Computed values

Crystal  Space group  Theory  Atomic volume [Å³ per atom]  measured
TlAlF4  P4/mbm  r2SCAN meta-GGA  13.7  TlAlF4 (P4/mmm): volume = 14.36 Å³/atom (diffraction)
ReK3N3  Cmcm, orthorhombic  r2SCAN meta-GGA  19.4  -